Simulation summary

## trigonal AlIn<sub>2</sub>P<sub>3</sub> in No. 156
GGA-PBEsol results
theoretical smallest direct gap: 1.166 eV

## InGaAlP3 in P3m1, (11-20) surface, 4.0 Å film
GGA-PBEsol results
theoretical smallest direct gap: 2.080 eV

## trigonal In<sub>3</sub>PAs<sub>2</sub> (11-20) in No. 156, film thickness 4.3 Å
GGA-PBE results
theoretical smallest direct gap: 1.746 eV
experimental value: bulk In3PAs2 (alloy, F-43m): band gap = 0.7 eV (0 K, transmission edge and photoluminescence)

## trigonal Zn<sub>5</sub>MgO<sub>6</sub> in No. 157
HSE06@PBE results
theoretical smallest direct gap: 2.857 eV

## 4H-Ge in P63/mmc, (10-10) surface, 10.4 Å film, hydrogen-capped
r2SCAN meta-GGA results
theoretical smallest direct gap: 1.004 eV

## tetragonal TiZrO<sub>4</sub> (1 0 0) in No. 119, film thickness 3.9 Å
GGA-PBEsol results
theoretical smallest direct gap: 3.957 eV
experimental value: bulk TiZrO4 (alloy, Pbcn): band gap = 3.65 eV (diffuse reflectance at room temperature)

## rhombohedral AlGaO<sub>3</sub> in No. 160
r²SCAN+D3(BJ) results
theoretical smallest direct gap: 2.483 eV
experimental value: AlGaO3 (alloy, R-3c): band gap = 6.45 eV (film, XPS energy-loss onset)

## GeC in P63/mmc
GLLB-SC results
theoretical smallest direct gap: 1.644 eV

## AlGa<sub>2</sub>P<sub>2</sub>Sb, thin film exposing the (11-20) face, ~8 Å thick, indexed on the ordered crystal's axes
HSE06@PBE results
theoretical smallest direct gap: 1.856 eV

## rutile TiO2 in P42/mnm, (001) surface, 5.9 Å film
HSEsol results
theoretical smallest direct gap: 4.210 eV
experimental value: bulk TiO2 (rutile, P42/mnm): smallest direct gap = 3.2 eV

## tetragonal CaSrSbI (1 1 0) in No. 123, film thickness 6.6 Å
HSE06+D4 results
theoretical smallest direct gap: 1.460 eV

## InAs, thin film exposing the (110) face, thickness ~9 Å, P replacing the outermost As atoms
DFT-LDA results
theoretical smallest direct gap: 0.792 eV

## monoclinic Mo<sub>2</sub>S<sub>3</sub>Se in No. 8
HSE06@PBE results
theoretical smallest direct gap: 1.965 eV

## YAlO3 in R-3c, (11-20) surface, 5.3 Å film
HSE06@PBE results
theoretical smallest direct gap: 5.536 eV

## NbSiC2 in R3m, (11-20) surface, 6.4 Å film
r2SCAN meta-GGA results
theoretical smallest direct gap: 0.356 eV

## monoclinic In<sub>2</sub>CuAuO<sub>4</sub> (0 1 0) in No. 12, film thickness 5.0 Å
GGA-PBEsol results
theoretical smallest direct gap: 0.362 eV

## rhombohedral GeSb<sub>2</sub>Se<sub>4</sub> in No. 160
HSE06 hybrid DFT results
remark: doubtful: the step to a band edge, which was taken from another method's bands, may not hold here
theoretical smallest direct gap: 0.339 eV

## Al<sub>6</sub>C<sub>3</sub>SeS<sub>2</sub>, thin film exposing the (10-10) face, ~10 Å slab cut parallel to {11-20} of the hexagonal parent structure, with In occupying the outermost Al sites
HSE06@PBE results
theoretical smallest direct gap: 1.775 eV

## HfZrSe4 in P2/c
HSE06@PBE results
theoretical smallest direct gap: 1.403 eV

## B20 RuSi
r²SCAN+D3(BJ)-ATM results
theoretical smallest direct gap: 0.402 eV
experimental value: band gap = 0.31 eV (activated resistivity)

## trigonal AlGaInAs<sub>3</sub> in No. 156
HSE06@PBE results
theoretical smallest direct gap: 0.868 eV

## monoclinic Sn<sub>2</sub>HfS<sub>5</sub>Se in No. 8, two-dimensional crystal, N = 2 layers
HSE06@PBE results
theoretical smallest direct gap: 1.712 eV

## rutile HfO<sub>2</sub> (1 0 0), film thickness 7.3 Å
HSE06@PBE results
theoretical smallest direct gap: 5.711 eV
experimental value: bulk HfO2 (phase not stated): smallest direct gap = 5.9 eV

## orthorhombic Ta<sub>2</sub>O<sub>5</sub> in No. 59
GGA-PBE results
theoretical smallest direct gap: 2.902 eV
experimental value: Ta2O5 (Amm2): band gap = 4.0 eV (powder, diffuse reflectance)

## orthorhombic Nb<sub>2</sub>O<sub>5</sub> (0 1 0) in No. 59, film thickness 12.9 Å
PBE0@PBE results
theoretical smallest direct gap: 4.925 eV
experimental value: bulk Nb2O5 (orthorhombic, Pbam): band gap = 3.5 eV

## zinc-blende ZnS in No. 216
HSE06 hybrid DFT results
theoretical smallest direct gap: 3.483 eV
experimental value: band gap = 3.68 eV (cubic, 298 K)

## orthorhombic Zn<sub>3</sub>MgO<sub>4</sub> in No. 38
PW91 results
theoretical smallest direct gap: 1.302 eV
experimental value: Mg0.25Zn0.75O (alloy, wurtzite, P63mc): band gap = 3.8 eV (film, 300 K, optical absorption)

## trigonal Al<sub>2</sub>GaSb<sub>3</sub> in No. 156
r2SCAN meta-GGA results
theoretical smallest direct gap: 0.879 eV

## SiO<sub>2</sub>, thin film exposing the (100) face, thickness ~10 Å, S replacing the outermost O atoms
GGA-PBEsol results
theoretical smallest direct gap: 1.457 eV

## rhombohedral In<sub>2</sub>PAs (11-20) in No. 160, film thickness 8.5 Å
PBE+D3(BJ) results
theoretical smallest direct gap: 1.234 eV

## cubic KCsSe in No. 216
HSEsol results
theoretical smallest direct gap: 3.188 eV

## trigonal Cd<sub>2</sub>HgS<sub>2</sub>Se (11-20) in No. 156, film thickness 8.4 Å
GGA-PBEsol results
theoretical smallest direct gap: 1.208 eV